First-principles data

With DFT (PBE), we obtain for CuAl [P4/mmm] an average volume per atom of 13.6 Å³ per atom. When CuAl (C2/m) is measured, the volume is 14.03 Å³/atom (diffraction).
Calculations on the ilmenite sodium antimonate(10-11) surface [R-3] (9.0 Å thin film) with PBE+D3(BJ) yield a valence band maximum below the vacuum level of 6.25 eV.
Calculations on a slab model of the (110) surface of BiPb (approximately 12 Å thick, {100} in cubic notation, with zinc replacing the outermost lead) with DFT (PBEsol) yield a calculated band gap of 0.00 eV.
With DFT (PBE), we obtain for SnGeSi4 [Imm2] (remark: without LO-TO splitting) a maximum zone-center phonon frequency (no LO-TO splitting) of 446 cm-1.